First-principles data

Task: estimate the r²SCAN result for Ti4Al (space group P21/m).
Answer: net spin moment 0.00 μB per atom

Task: estimate the HSE result for AgHg2InTe4 (space group I-42m).
Answer: calculated direct gap E_g^dir 0.48 eV

Task: estimate the r²SCAN result for Ti4PN3 (space group P63/mmc).
Answer: rigidity modulus 169 GPa and Young modulus 414 GPa

Task: estimate the GGA-PBEsol result for ScTi4N5 (space group C2/m).
Answer: logarithmically averaged phonon energy ħω_log 36.7 meV, London penetration depth λ_L in the clean limit 45 nm, ξ_0 (clean limit) 121 nm, superconducting gap anisotropy on the Fermi surface 49 % and λ_ep⟨(ħω)²⟩ 1079 meV²

Q: What does r²SCAN+rVV10 give for La4Pd3Te (space group P63/mmc)?
A: The volume per atom is 29.0 Å^3/atom.

Q: What does r²SCAN give for Sr6Sn2ON (space group Fm-3m)?
A: The bulk modulus B is 48 GPa.

Q: What does r²SCAN give for the (501) facet of Nb4Co4Si7 (space group I4/mmm) (spin-unpolarized)?
A: The workfunction is 4.53 eV.

Task: estimate the r²SCAN result for the (0001) facet of rhombohedral Pr2Ni7.
Answer: specific surface energy 1.23 J/m2

Q: What does DD-RSH-CAM give for pseudocubic Si3P4 (space group P-43m)?
A: The calculated band gap is 0.92 eV.

When Pd5B2 (C2/c) is measured, the volume is 12.29 Å³/atom (diffraction).
Q: What does r²SCAN give for Pd5B2 (space group C2/c)?
A: The volume per atom is 12.4 Å^3/atom.

Q: What does HSE give for Ag3SnAs7 (space group P21/m)?
A: The calculated band gap is 0.50 eV.

Q: What does r²SCAN give for CaAgVO4 (space group Pnma)?
A: The bulk modulus B is 92 GPa.

Task: estimate the r²SCAN result for Mo2NiB2 (space group Immm).
Answer: net spin moment 0.00 μB per atom

Q: What does r²SCAN give for the (130) facet of Ni4GaGe3 (space group Pmc21) (spin-unpolarized)?
A: The specific surface energy is 1.15 J/m2.

Q: What does r²SCAN give for CsCl-type zirconium cobalt?
A: The absorption length at 30.4 nm (TDDFT) is 8.7 nm, the absorption length at 58.4 nm (TDDFT) is 16.8 nm, the R(30.4 nm) from TDDFT is 2.55 % and the R(58.4 nm) from TDDFT is 4.5 %.

Q: What does r²SCAN+rVV10 give for γ-MoC (space group P-6m2)?
A: The rigidity modulus is 258 GPa and the Young modulus is 628 GPa.

Q: What does r²SCAN+rVV10 give for the (10-10) surface of SrSiF6 (space group R-3m)?
A: The specific surface energy is 0.54 J/m2.

Task: estimate the r²SCAN result for Sr2CaSn2N2 (space group P21/m).
Answer: net spin moment 0.00 μB per atom

Task: estimate the r²SCAN result for the (11-1) facet of Mg2Si2Sb3P (space group C2).
Answer: specific surface energy 0.60 J/m2

Task: estimate the r²SCAN result for the (001) facet of Ta2Pd (space group Fmmm).
Answer: workfunction 4.17 eV

Task: estimate the harmonic phonons in HSE06 (as a correction to r²SCAN's) result for Mg4ZnO5 (space group C2/m).
Answer: one-dimensional root-mean-square displacement of oxygen at 298 K (HSE06) 0.065 Å and phonon band centre ω_av of O at the HSE06 level 435 1/cm

Q: What does r²SCAN give for the (001) facet of Ti4AgIn (space group P4/mmm)?
A: The specific surface energy is 1.43 J/m2.

Q: What does r²SCAN give for Hf3Ni3Sb4 (space group I-43d)?
A: The density is 10.76 g/cc, the E_hull (compound itself excluded from the hull) is 47 meV atom⁻¹ and the cohesive energy of the solid is 4.93 eV per atom.

Q: What does r²SCAN give for Pt2SnBi (space group P-6m2)?
A: The calculated band gap is 0.00 eV.